{"formula": "antifluorite Na₂Se", "sg": "Fm3̄m", "case": "+1% biaxial strain in the (110) plane", "xc": "DFT-PBEsol", "theoretical bandgap [eV]": 1.9}
{"formula": "cubic TiSrO₃", "sg": "Pm3̄m", "case": "+3% biaxial strain in the (001) plane, other dimensions held", "xc": "DFT-PBEsol", "remark": "without LO-TO splitting", "maximum zone-center phonon frequency (no LO-TO splitting) [cm-1]": 499, "experimental value": "unstrained TiSrO3 (cubic perovskite, Pm-3m): highest zone-centre phonon = 546 cm⁻¹ (earlier experimental reports)"}
{"formula": "B1 AgCl", "xc": "rSCAN", "theoretical lowest direct band-gap energy E_dir [eV]": 3.687, "experimental value": "smallest direct gap = 5.15 eV (single crystal, direct transition at zone centre)"}
{"formula": "YPtGa3", "sg": "I-4m2", "xc": "LAK", "remark": "doubtful: it includes the strain energy of another functional's geometry", "formation energy from the elements [eV/atom]": -0.7}
{"formula": "AuSbP2O7", "sg": "C2", "xc": "MACE-MPA-0 (machine-learned potential)", "atomic volume [Å3/atom]": 14}
{"formula": "orthorhombic MgNa₂SiO₄", "sg": "C222₁", "case": "on the lattice of Na2CdSiO4", "xc": "HSE06@PBE", "theoretical lowest direct band-gap energy E_dir [eV]": 4.902}
{"formula": "tetragonal ZrHfO₄", "sg": "P4̄m2", "case": "-1% biaxial strain in the (001) plane", "xc": "HSE06@PBE", "theoretical bandgap [eV]": 6.4}
{"formula": "CdSn2MgO4", "sg": "Imm2", "xc": "MACE-MPA-0 (machine-learned potential)", "atomic volume [Å3/atom]": 18}
{"formula": "rhombohedral Al₇Au₃Lu", "sg": "R3̄c", "case": "+0.5% uniaxial strain along [11-20]", "xc": "DFT-r2SCAN", "DOS near E_F (about ±0.4 eV) [states/eV per atom]": 0.178, "total energy per atom referenced to zero strain [meV/atom]": 0.187, "uniaxial stress (+ tensile, − compressive) [GPa]": 0.683}
{"formula": "hexagonal HfSeTe", "sg": "P6̄m2", "case": "on the lattice of MoSeTe", "xc": "rev-vdW-DF2", "theoretical bandgap [eV]": 0.0}
{"formula": "klockmannite CuSe", "sg": "P63/mmc", "xc": "MACE-MPA-0 (machine-learned potential)", "atomic volume [Å3/atom]": 21, "experimental value": "volume = 19.31 Å³/atom (diffraction)"}
{"formula": "monoclinic Al₈GaInP₁₀", "sg": "Cm", "xc": "GFN1-xTB (tight binding)", "bulk modulus [GPa]": 69}
{"formula": "trigonal Zn₃S₂Te", "sg": "P3m1", "xc": "DFT-PBE", "bulk modulus [GPa]": 57}
{"formula": "triclinic VNb₂ScB₄", "sg": "P1", "case": "P1 order with 59% unlike pairs", "xc": "r²SCAN+rVV10", "DOS near E_F (about ±0.4 eV) [states/eV per atom]": 0.390, "total energy with respect to the Amm2-ordered phase [meV/atom]": -17.35}
{"formula": "tetragonal ZrS₂", "sg": "P4₂/nmc", "xc": "HSE06@PBE", "theoretical bandgap [eV]": 1.9, "experimental value": "ZrS2 (phase not stated): band gap = 1.68 eV (single crystal, 298 K, indirect, E perpendicular to c, optical transmission)"}
{"formula": "hexagonal WNbS₂Se₂", "sg": "P6̄m2", "case": "-1.5% uniaxial strain along [0001]", "xc": "PBE+D3(BJ)", "DOS near E_F (about ±0.2 eV) [states/eV per atom]": 0.466, "total energy per atom referenced to zero strain [meV/atom]": 1.168, "uniaxial stress (+ tensile, − compressive) [GPa]": -1.153}
{"formula": "trigonal Pb₃SSeTe", "sg": "P3m1", "xc": "WC", "atomic volume [Å3/atom]": 29}
{"formula": "tetragonal Tl₂Cs₂BrCl₅", "sg": "I4mm", "xc": "DFT-PBEsol", "direction-averaged hole mass m_h (harmonic mean) [m_e]": 0.544}
{"formula": "rhombohedral Cr₂S₃", "sg": "R3̄", "xc": "MACE-MPA-0 (machine-learned potential)", "remark": "without LO-TO splitting", "maximum zone-center phonon frequency (no LO-TO splitting) [cm-1]": 299, "experimental value": "highest zone-centre phonon = 363.5 cm⁻¹ (powder, Raman)"}
{"formula": "CrMnO4", "sg": "Cmmm", "xc": "DFT-r2SCAN", "remark": "doubtful: it includes the strain energy of another functional's geometry", "formation energy from the elements [eV/atom]": -2.0}
{"formula": "cubic Al₄Ga₃Co₃", "sg": "Im3̄m", "xc": "DFT-PBE", "unit-cell edge length a [Å]": 8.430}
{"formula": "tetragonal Sn₄PbSe₅", "sg": "I4/mmm", "case": "-0.8% biaxial strain in the (001) plane", "xc": "DFT-PBEsol", "unit-cell edge length a [Å]": 4.192, "cell parameter along the c axis [Å]": 29.94, "mass density [g/cm3]": 6.796, "average nearest-neighbor distance ⟨d_NN⟩ [Å]": 2.960, "shortest Sn–neighbor distance in the first coordination shell [Å]": 2.952, "maximum first-shell Sn–neighbour separation r_max [Å]": 3.008}
{"formula": "rhombohedral PbSi₅N₈", "sg": "R3̄m", "xc": "DFT-PBE", "theoretical bandgap [eV]": 1.1}
{"formula": "monoclinic GeSi₄", "sg": "C2/m", "xc": "DFT-PBE", "atomic volume [Å3/atom]": 21}
{"formula": "LiPSe2", "sg": "C2/m", "xc": "PBE+D3(BJ)", "atomic volume [Å3/atom]": 19}
{"formula": "rhombohedral SnFe₃Ge", "sg": "R3m", "xc": "optB86b-vdW", "remark": "doubtful: it includes the strain energy of another functional's geometry", "formation energy from the elements [eV/atom]": -0.1}
{"formula": "hexagonal MgLiC₁₂", "sg": "P6/mmm", "xc": "PET-MAD-S 1.6 (machine-learned potential)", "Hill-averaged shear modulus G_H [GPa]": 92.75, "modulus of elasticity (Hill average) [GPa]": 228.3, "elastic modulus C11 [GPa]": 692.4, "elastic modulus C12 [GPa]": 133.7, "elastic modulus C13 [GPa]": -9.63, "elastic modulus C33 [GPa]": 120.8}
{"formula": "orthorhombic Cr₂SeTe", "sg": "Amm2", "case": "-2.25% biaxial strain in the (100) plane, other dimensions held", "xc": "DFT (LDA)", "net spin moment [μB/atom]": 0.0}
{"formula": "A15 V₃Si", "sg": "Pm3̄n", "case": "-0.5% biaxial strain in the (111) plane", "xc": "DFT-r2SCAN", "atomic volume [Å3/atom]": 13, "experimental value": "unstrained V3Si (Pm-3n): volume = 13.24 Å³/atom (diffraction)"}
{"formula": "monoclinic Ga₃InO₆", "sg": "Cm", "case": "+0.5% biaxial strain in the (001) plane", "xc": "HSE06@PBE", "theoretical lowest direct band-gap energy E_dir [eV]": 3.229, "experimental value": "In0.5Ga1.5O3 (alloy, monoclinic beta-Ga2O3 type (dominant), C2/m): band gap = 4.55 eV (film)"}
{"formula": "PdIn", "sg": "Pm-3m", "case": "at 6 GPa", "xc": "DFT-r2SCAN", "DOS near E_F (about ±0.2 eV) [states/eV per atom]": 0.297, "average v_F [10⁵ m/s]": 11.48}
{"formula": "trigonal Ni₅Fe", "sg": "P3̄m1", "xc": "PET-OMat-S (machine-learned potential)", "formation energy from the elements [eV/atom]": 0.0}